At the HSE06@PBE level, the (001) surface of anatase HfO2 in I41/amd (5.2 Å film) shows a computed direct gap Eg,dir of 5.525 eV. Measurements on bulk HfO2 (monoclinic, P21/c) find a smallest direct gap of 5.61 eV (powder, 300 K, diffuse reflectance).
At the DFT (PBEsol) level, the (110) surface plane of zinc-blende HgSe in F-43m, No. 216 (6.7 Å slab) shows a computed direct gap Eg,dir of 0.612 eV. As measured, bulk HgSe (F-43m) has a band gap of 0.0 eV (zero-gap material).
According to DFT (r2SCAN), ordered AlP0.75As0.25 in Cm, No. 8 has a computed direct gap Eg,dir of 2.056 eV.
According to MS2, the (11-20) surface plane of LiGaSe2 in R3m, No. 160 (8.1 Å slab) has a computed direct gap Eg,dir of 1.745 eV. Measurements on LiGaSe2 (Pna21) find a band gap of 3.66 eV (at 80 K, from the optical absorption edge, on a single crystal).
At the hybrid DFT (HSE06) level, zinc-blende TiC shows a computed direct gap Eg,dir of 1.097 eV.
At the HSE06@PBE level, ordered Ge0.5Sn0.5S0.5Te0.5 in R3m, No. 160 shows a computed direct gap Eg,dir of 0.678 eV.
At the HSE06@PBE level, InGaAlAs3 in P3m1, No. 156 shows a computed direct gap Eg,dir of 1.079 eV.
According to HSE06@PBE, the (11-20) surface plane of ordered In0.5Ga0.5P in P3m1, No. 156 (6.1 Å slab) has a computed direct gap Eg,dir of 2.104 eV. Measurements on bulk In0.5Ga0.5P (alloy, F-43m) find a band gap of 1.9 eV (295 K).